Simulation summary

Experimentally, NbO2 (I41/a) has a = 13.71, c = 5.985 Å (diffraction). With r2SCAN, we obtain for alpha-NbO₂ (space group I4₁/a) a lattice parameter a of 13.728 Å and a length of lattice vector c of 5.990 Å.
In experiments on GdScS3 (Pnma), the band gap is 2.1 eV (optical band gap). Calculations on GdScS₃ (space group Pnma) with AM05 yield a computed minimum vertical gap between the valence and conduction bands of 1.14 eV.
Experimentally, MgFe2O4 (alloy, Fd-3m) has a shear modulus of 80.1 GPa (ultrasonics at 300 MPa). With HSE06, we obtain for inverse spinel MgFe₂O₄ (space group Imma) a modulus of elasticity in shear (isotropic) of 86.2 GPa, an E (polycrystalline average) of 224 GPa and an isotropic Poisson's ratio of 0.299.
Experiment gives BiSBr (Pnma) a band gap of 1.95 eV (experimental value quoted from Springer Materials). Calculations on demicheleite-(Br) (BiSBr) (r2SCAN+rVV10 optimized structure) with LC-ωPBE yield a computed band gap Eg of 7.11 eV.
Experiment gives YFeO3 (Pnma) a volume of 11.19 Å³/atom (diffraction). With revPBE+D3, we obtain for orthorhombic YFeO₃ a volume per atom of 11.3 A^3/atom.
Calculations on δ′-LiAl₃ with optB86b-vdW yield an E_form of -0.11 eV atom⁻¹.
With B3LYP, we obtain for MgB4 (space group Pnma) a computed band gap Eg of 1.13 eV.
In the lab, MnPt (P4/mmm) shows a volume of 14.66 Å³/atom (diffraction). With PBE0, we obtain for MnPt (space group P4/mmm) a volume per atom of 15.1 A^3/atom.